PBE gives AgLaMg6 (No. 38) (at 1.5 GPa) (remark: doubtful) a total DOS at the Fermi energy of 0.390 states/eV per atom.
optB88-vdW predicts that N2SiSr (No. 129) has an elastic stiffness constant C11 of 199.4 GPa, an elastic stiffness constant C12 of 199.8 GPa, an elastic stiffness constant C13 of 59.55 GPa, an elastic stiffness constant C33 of 221.6 GPa and an elastic stiffness constant C44 of 64.21 GPa.
MACE-MPA-0 (machine-learned potential) predicts that AlInO3 (No. 161) (-3% uniaxial strain along [11-20]) has an E_strain of 7.824 meV atom⁻¹ and an axial stress under uniaxial loading (tensile positive) of -7.779 GPa.
PBE gives GeH (No. 131) a V/N of 12.2 Å³/atom.
PBEsol gives ordered PbZr0.5Ti0.5O3 (No. 99) (+1.6% uniaxial strain along [100]) a V/N of 13.6 Å³/atom.
GW (G0W0 from PBEsol) gives FK (No. 225) a calculated E_gap of 9.88 eV. In experiments on FK (Fm-3m), the band gap is 10.8 eV.
PBEsol predicts that ordered K0.25Na0.75In0.5Al0.5 (No. 115) (-0.5% uniaxial strain along [110]) has a near-Fermi-level density of states (DOS, window half-width ≈ 0.2 eV) of 0.197 states/eV per atom, an E_strain of 0.101 meV atom⁻¹ and an axial stress under uniaxial loading (tensile positive) of -0.183 GPa.
HSE06@PBE predicts that GeO3Zr (No. 38) (on the lattice of GeSnO3) has a calculated direct band gap of 4.169 eV.
PBE+D3(BJ) gives As2SeTe2 (No. 160) (on the lattice of As2Te2S) (remark: without LO-TO splitting) an ω_max(Γ) of 215 cm-1.
r2SCAN gives Co9Mo (No. 187) a near-Fermi-level density of states (DOS, window half-width ≈ 0.2 eV) of 0.842 states/eV per atom, a spin polarisation of the electronic states near the Fermi level of -54.45 % and a max. atomic spin moment m_s of 1.934 Bohr magnetons.
r2SCAN+rVV10 predicts that B2 AlCo has an elastic stiffness constant C44 of 166.4 GPa, a Poisson's ratio (Voigt–Reuss–Hill average) of 0.225, a polycrystalline P-wave velocity of 7.761 km s⁻¹, a polycrystalline shear wave velocity of 4.622 km s⁻¹ and a θ_D from the mean sound velocity of 681.7 K. In experiments on it, the Debye temperature is 630 K (calorimetric, adiabatic low-temperature calorimetry).
LAK gives Ag5CuGe2 (No. 6) (on the lattice of Ag5CuSn2) (remark: doubtful: the k-mesh, or the interpolation on it, may be too coarse) a near-Fermi-level density of states (DOS, window half-width ≈ 0.2 eV) of 0.279 states/eV per atom.
HSE06 gives O2Si (No. 180) (+2% biaxial strain in the (11-20) plane) a calculated E_gap of 7.40 eV. Measurements on unstrained O2Si (quartz, P3121) find a band gap of 9.0 eV (approximate).
MACE-MPA-0 (machine-learned potential) predicts that BiNbO6Pb2 (No. 25) has a lowest optical-branch frequency at the BZ center (negative for an imaginary mode) of -118.5 cm-1.
PBEsol predicts that CO4Si (No. 3) (-1.2% biaxial strain in the (010) plane) has a lattice constant a of 4.892 Å, a unit-cell parameter b of 4.412 Å, a unit cell dimension c of 7.840 Å, a theoretical density of 3.065 g cm⁻³, an average distance from each atom to its closest neighbor of 1.440 Å and a minimum distance from C to its nearest neighbors of 1.356 Å.
PET-OMat-S (machine-learned potential) predicts that MoNa2O3 (No. 12) (remark: doubtful: it relaxed to a cell whose proportions differ from the given one's by over 8%; without LO-TO splitting) has an ω_max(Γ) of 528 cm-1.
PBEsol gives fcc Cu (-1% biaxial strain in the (001) plane) an average Fermi velocity of 10.86 10⁵ m/s and an E_strain of 1.600 meV atom⁻¹.
AM05 predicts that Nb2O5 (Pmmn) has a hole effective mass (harmonic mean over directions) of 1.989 m₀.
r2SCAN gives BLiO4Si (No. 82) an ε(0) of 5.9.
MEAM (force field) gives Fe2Mn (No. 164) (-0.75% biaxial strain in the (10-10) plane) a V/N of 11.8 Å³/atom.
PBEsol gives ordered CdSe0.5Te0.5 (No. 156) (+0.8% biaxial strain in the (0001) plane) a V/N of 31.2 Å³/atom.
CHGNet 0.3.0 (machine-learned potential) predicts that ordered Hf0.75Ti0.25N (No. 221) (+1.2% uniaxial strain along [111]) has an E_strain of 0.565 meV atom⁻¹ and an axial stress under uniaxial loading (tensile positive) of 1.389 GPa.
rVV10 predicts that BN (No. 42) (-1.2% uniaxial strain along [100]) has a CBM effective mass of 0.47 m₀.
HSE06 predicts that GeO6SiSn (No. 3) has a calculated direct band gap of 4.829 eV.